DFT results

| crystal | space group | system | theory | remark | result | lab value |
|---|---|---|---|---|---|---|
| RuNiSi4 | P4/mmm | (101) surface, 9.6 Å film | r2SCAN meta-GGA | doubtful: it includes the strain energy of another functional's geometry | surface energy per unit area 1.30 J/m^2 | - |
| MgYAg(10-10) surface | P-62m | 13.1-Å-thick slab | MACE-MPA-0 (machine-learned potential) | - | surface energy per unit area 0.97 J/m^2 | - |
| AgP2BiSe6 | R-3 | 2D sheet, 3-layer stack | r2SCAN+rVV10 | - | calculated bandgap energy 1.72 eV | bulk AgP2BiSe6 (R-3): band gap = 1.4 eV (powder, 295 K, diffuse reflectance) |
| BaFe2S3(110) surface | Cmcm | 13.6-Å-thick slab | GGA-PBE | doubtful | ⟨dNN⟩ 2.339 Å; film thickness measured between the outermost atomic centers 12.31 Å; shortest interatomic distance d_min 2.154 Å | - |
| PdSe2 | Pa-3 | (001) surface, 9.3 Å film | GGA-PBE | - | calculated bandgap energy 0.00 eV | bulk PdSe2 (Pbca): band gap = 0.4 eV (thermal gap) |
| Nb3MoCN2 | I4mm | - | r2SCAN meta-GGA | - | heat of formation -0.77 eV atom⁻¹ | - |
| K2PdCl4 | P4/mmm | neutral vacant Pd site (Va(Pd)), +0.75% biaxial strain in the (001) plane, 28-atom supercell | DFT-LDA | doubtful: the moment doesn't fit the electron count, so bands are partly filled on this k-mesh | net spin magnetization integrated over the cell 1.02 μB; largest local magnetic moment (spin contribution) 0.187 μB | - |
| YInAlN3 | Imm2 | - | GGA-PBE | - | V/N 12.2 A^3/atom | - |
| TiSi | Cmmm | - | GGA-PBEsol | - | V/N 14.1 A^3/atom | - |
| NbWS4 | P-6m2 | Sb incorporated on the S sublattice (Sb(S)) (next to 3 Nb), 25% Sb-doped | optB88-vdW | - | D(E) averaged from about 0.4 eV below to about 0.4 eV above EF 0.255 states/eV per atom | - |
| HfSnS4(010) surface | Pc | 6.3-Å-thick slab | PBE0@PBE | - | E_vac − E_CBM 4.83 eV | - |
| Zr2Sc2InGa | P-6m2 | - | GGA-PBE | - | enthalpy of mixing ΔH_mix from the P-6m2 end members Sc4InGa and Zr4InGa 90.84 meV/atom | - |
| ZrSiC2(11-20) surface | P6_3mc | 8.2-Å-thick slab | GGA-PBEsol | - | E_vac − E_VBM 3.71 eV | - |
| Al5P3As2(11-20) surface | R3m | 5.9-Å-thick slab | GGA-PBEsol | - | calculated minimum vertical band gap 0.315 eV | - |
| vacancy-ordered double perovskite Rb2SnCl6 | - | neutral vacant Sn site (Va(Sn)), relative to the pure elements, supercell of 36 atoms | PBE+D3(BJ) | doubtful: it includes the strain energy of another functional's geometry | defect formation energy 8.04 eV | - |
| Ga5P2As3(100) surface | Imm2 | 7.9-Å-thick slab | PBEsol+D3(BJ) | doubtful: it includes the strain energy of another functional's geometry | surface energy per unit area 1.03 J/m^2 | - |
| LaGaO3 | - | (100) film, about 8 Å thick, with Se for the outermost O | PBEsol+D3(BJ) | - | E_vac − E_CBM 4.87 eV | - |
| C54 TiSi2(001) surface | Fddd | 10.6-Å-thick slab | GGA-PBE | - | D(E) averaged from about 0.2 eV below to about 0.2 eV above EF 0.591 states/eV per atom | - |
| Ga2TeSe | - | 2D sheet | GGA-PBEsol | - | average two-dimensional elastic modulus E2D 64.06 N/m | - |
| trigonal BaSi2 | P-3m1 | (11-20) surface, 4.1 Å film | r2SCAN meta-GGA | - | work function 3.19 eV | - |
| ScAl2InO6 | R3 | neutral Al vacancy (site 1 of 2), 40-atom cell | DFT-LDA | - | net spin magnetization integrated over the cell 3 μB; largest local magnetic moment (spin contribution) 0.534 μB | - |
| SnSi3O8 | C2 | - | r2SCAN meta-GGA | - | calculated widest DOS gap near the Fermi level EF 4.158 eV; calculated energy gap between occupied and unoccupied states 4.158 eV | - |
| YRh2 | Fd-3m | La substituting for Y, 25% La | LAK | - | D(E) averaged from about 0.4 eV below to about 0.4 eV above EF 0.610 states/eV per atom | - |
| Sr2Ba2IrRhO8 | Amm2 | - | GGA-PBEsol | - | V/N 14.4 A^3/atom | - |
| NaLiTaNbO6 | R3 | - | GGA-PBEsol | doubtful | average electron effective mass 2.22 m_e | - |
| WGeSi(110) surface | I4mm | 9.3-Å-thick slab | r2SCAN meta-GGA | - | D(E) averaged from about 0.2 eV below to about 0.2 eV above EF 0.548 states/eV per atom | - |
| WMoS2Se2 | Cm | - | r2SCAN meta-GGA | - | calculated bandgap energy 0.97 eV | WMoS2Se2 (alloy, P63/mmc): optical gap = 1.74 eV (nanostructure, UV-Vis absorbance) |
| lonsdaleite (C) | P6_3/mmc | (10-10) surface, H-passivated thin film, t = 8.7 Å | PBE0@PBE | - | calculated minimum vertical band gap 3.539 eV | bulk C (diamond, Fd-3m): smallest direct gap = 7.3 eV |
| ZrTiSe3Te | Pm | sheet, 2 layers | PBE+D3(BJ) | doubtful | work function 5.05 eV | - |
| half-Heusler ScAuSn | F-43m | Cd incorporated on the Au sublattice (Cd(Au)), 1 of 16 replaced | r2SCAN meta-GGA | - | calculated energy gap between occupied and unoccupied states 0.000 eV | - |
| Hf3C2N | I4/mmm | - | PET-OMat-S (machine-learned potential) | - | Voigt–Reuss–Hill shear modulus 179.8 GPa; Young's modulus E in the Hill approximation 433.4 GPa; C11 478.8 GPa; C12 149.9 GPa; C13 106.5 GPa; C33 522.7 GPa | - |
| Hg2SSe(010) surface | Cm | 10.6-Å-thick slab | GGA-PBEsol | - | surface energy per unit area 0.17 J/m^2 | - |